Simulation summary

PET-OMat-S (machine-learned potential) gives Sc₆SbAs₂Se₃ in C2/m, No. 12 a shear modulus (Hill average) of 45.64 GPa, a Young's modulus (Hill average) of 114.7 GPa, a Poisson's ratio (Hill average) of 0.256, a longitudinal speed of sound in a polycrystal of 5.262 km/s, a transverse speed of sound in a polycrystal of 3.012 km/s and an elastic Debye temperature of 358.8 K.
r²SCAN+D3(BJ)-ATM predicts that Y4N2BrCl5 in Cm has an electron effective mass of 1.38 electron masses.
RS-DDH gives Sr2AuO2Br in R-3m a calculated smallest direct gap of 4.723 eV.
HSE06 gives Ta₃ZrW₂ in P4/mmm, No. 123 (in the unit cell of Ta₃NbW₂) a density of states within about 0.2 eV of the Fermi level of 0.773 states/eV per atom.
SevenNet-l3i5 (machine-learned potential) gives Rb5LiSOTe in P4mm a volume of 40.4 Å³ per atom.
r2SCAN predicts that MgHfIrGa in F-43m has a lattice constant a of 6.439 Å, a density of 11.56 g/cm³ and a mean distance to the nearest neighbour of 2.788 Å.
LDA gives HfAuAl in F-43m (+1% biaxial strain in the (001) plane) an energy relative to the unstrained cell of 2.526 meV/atom and a mean in-plane stress, positive in tension of 2.066 GPa.
SevenNet-l3i5 (machine-learned potential) gives BaCuAlSi₂ in I4̄m2, No. 119 (+0.8% uniaxial deformation along [001]) (remark: without LO-TO splitting) a highest zone-center phonon of 302 cm⁻¹.
PBEsol predicts that Zn2Si in Fm-3m (+1% biaxial strain in the (001) plane) (remark: without LO-TO splitting) has a highest zone-center phonon of 250 cm⁻¹.
HSE06 predicts that LaAlSe₂ in P2₁, No. 4 (in the unit cell of LaGaSe₂) (remark: without LO-TO splitting) has a highest zone-center phonon of 321 cm⁻¹.
r2SCAN gives Ta3RuN4 in P-3m1 a formation energy of -0.76 eV per atom.
OFR2 gives B2 CoGa a calculated band gap of 0.00 eV.
rVV10 predicts that GeSSe in P3̄m1, No. 164 (remark: without LO-TO splitting) has a highest zone-center phonon of 333 cm⁻¹.
LDA gives AcCuF6 in C2/m (at 7.5 GPa) a calculated band gap of 0.66 eV.
r2SCAN predicts that SnHfO₃ in P2₁/m, No. 11 (remark: without LO-TO splitting) has a highest zone-center phonon of 684 cm⁻¹.
HSE06 predicts that La2Ag2SiZn in P3m1 has a calculated band gap of 0.00 eV.
HSE06 predicts that AlB₃N₄ in P4̄3m, No. 215 (-3% uniaxial deformation along [111]) has a calculated band gap of 4.81 eV.
DD-r²SCANH gives Al2Se5 in I4/m a calculated band gap of 2.45 eV.
r2SCAN gives Cd₃S₂Se in Immm, No. 71 a volume of 21.2 Å³ per atom.
sX-LDA predicts that GeSn in Pmma (on the lattice of SiSn) has a calculated band gap of 0.00 eV.
r2SCAN gives orthorhombic InVO₄ (remark: without LO-TO splitting) a highest zone-center phonon of 943 cm⁻¹. Experimentally, it has a highest zone-centre phonon of 918 cm⁻¹ (Raman).
r2SCAN predicts that Ga₂Al₂S₂Te₃Se in P1, No. 1 has a volume of 28.2 Å³ per atom.
HSE06 predicts that TiTaNbRh in F4̄3m, No. 216 (in the unit cell of TiTaMoRh) has a density of states within about 0.2 eV of the Fermi level of 0.794 states/eV per atom.
HSE06 gives BaNiBr₆ in R3̄m, No. 166 an elastic constant C44 of 8.93 GPa, a Poisson's ratio (Hill average) of 0.276, a longitudinal speed of sound in a polycrystal of 1.967 km/s, a transverse speed of sound in a polycrystal of 1.094 km/s and an elastic Debye temperature of 115.0 K.